Calculated properties

DFT-PBE run on InCr3N4 (Pm-3m) (remark: not the ground state; doubtful) finished: density of states within about 0.2 eV of the Fermi level = 0.363 states/eV per atom, spin polarisation near the Fermi level = 65.59 %
DFT-PBE run on Pt2Mn3Mo3 (P-6m2) finished: density of states within about 0.2 eV of the Fermi level = 0.956 states/eV per atom
DFT-PBE run on Gd2AgGe2 (P4/mbm) finished: density of states within about 0.2 eV of the Fermi level = 0.505 states/eV per atom, spin polarisation near the Fermi level = -15.71 %, largest spin moment on one atom = 6.832 μB
PW91 run on ordered NiGe0.25Si0.75 (Pm) finished: density of states within about 0.2 eV of the Fermi level = 0.306 states/eV per atom
DFT-r2SCAN run on CrTaN2 (Pmm2), fixed TaWN2 cell finished: density of states within about 0.2 eV of the Fermi level = 0.509 states/eV per atom, mean Fermi velocity = 2.257 10⁵ m/s, spin polarisation near the Fermi level = 4.22 %, largest spin moment on one atom = 2.097 μB
AM05 run on CuTa2 (P4/mmm) finished: density of states within about 0.2 eV of the Fermi level = 0.638 states/eV per atom, mean Fermi velocity = 4.385 10⁵ m/s
DFT-PBEsol run on hcp Co, +1% (0001) biaxial strain finished: density of states within about 0.2 eV of the Fermi level = 0.854 states/eV per atom, spin polarisation near the Fermi level = -62.06 %, largest spin moment on one atom = 1.594 μB, mean in-plane stress, positive in tension = 4.880 GPa [experiment: unstrained Co (P63/mmc): ordered moment 1.71 μB (powder, for Co)]
DFT (LDA) run on 1T-TiSe2, pressurized to 2 GPa finished: density of states within about 0.2 eV of the Fermi level = 0.330 states/eV per atom, mean Fermi velocity = 4.709 10⁵ m/s
DFT-PBEsol run on Al2Zn2Rb (I4/mmm), fixed KZn2Al2 cell finished: density of states within about 0.2 eV of the Fermi level = 0.516 states/eV per atom
DFT-r2SCAN run on WTaSe4 (P-6m2), +0.5% (0001) biaxial strain finished: density of states within about 0.2 eV of the Fermi level = 0.411 states/eV per atom
LDA (VWN) run on Co2IrTa (P4/mmm), pressurized to 5 GPa finished: density of states within about 0.2 eV of the Fermi level = 0.795 states/eV per atom, mean Fermi velocity = 3.231 10⁵ m/s
DFT-PBE run on MoW2Ta2C5 (C2), pressurized to 8 GPa finished: density of states within about 0.2 eV of the Fermi level = 0.496 states/eV per atom
WC run on dhcp Pd (P63/mmc), +3% biaxial strain in the (0001) plane finished: density of states within about 0.2 eV of the Fermi level = 2.330 states/eV per atom
PW91 run on ordered Zr0.6Ti0.4N (I4/mmm) finished: density of states within about 0.2 eV of the Fermi level = 0.416 states/eV per atom
DFT-PBEsol run on α-W2C (P-3m1) finished: density of states within about 0.2 eV of the Fermi level = 0.466 states/eV per atom, mean Fermi velocity = 6.894 10⁵ m/s
DFT-PBE run on CaBe2Ge2-type Ir2LaSi2, uniaxial strain ∥ [001]: +1% (remark: doubtful) finished: density of states within about 0.2 eV of the Fermi level = 0.614 states/eV per atom